Simulation summary

We ran MACE-MPA-0+D3(BJ) (machine-learned potential) on a sheet of AlSe (C2/m) (2 layers) and found that its cleavage energy is 0.29 J/m^2.
When Si3As4 (P-43m) is calculated with PET-OMAD-S (machine-learned potential), the ΔHf is -0.02 eV atom⁻¹.
We ran DFT-r2SCAN on a neutral Ge vacancy in Heusler LiPd2Ge (Fm-3m) (32-atom cell) (remark: doubtful: the average over energy may be far from the value at the Fermi level itself, and can even change the other way) and found that its density of states within about 0.4 eV of the Fermi energy is 0.441 states/eV per atom.
When modderite (CoAs) is calculated with PET-MAD-S 1.6 (machine-learned potential), the atomic volume is 13.1 Å3/atom. When CoAs (Pnma) is measured, the volume is 13.52 Å³/atom (diffraction).
We ran DFT-r2SCAN on a neutral In-on-Ga antisite (site 1 of 3) in InGaAs2 (P1) (24-atom cell, from the pure elements) and found that its defect formation energy is 0.03 eV.
When the HfSnO4(100) surface (C2/m) (15.8 Å thin film) is calculated with MACE-MPA-0 (machine-learned potential), the surface energy σ is 1.26 J/m^2.
When the point defect Mg_i× in MgSe2O5 (Pbcn) (32 atoms per supercell, pure elements as reference) is calculated with DFT-r2SCAN, the defect formation energy is -1.75 eV.
When the point defect Ge_Si (site 6 of 7) in SnSi5 (Fmm2) (substitution level 1/30) is calculated with DFT-PBEsol, the a-axis lattice constant is 3.963 angstrom, the lattice parameter b is 9.558 angstrom, the c is 29.77 angstrom, the average nearest-neighbor distance at the 4-coordinate dopant site is 2.425 angstrom and the relative change in volume per atom is 0.354 %.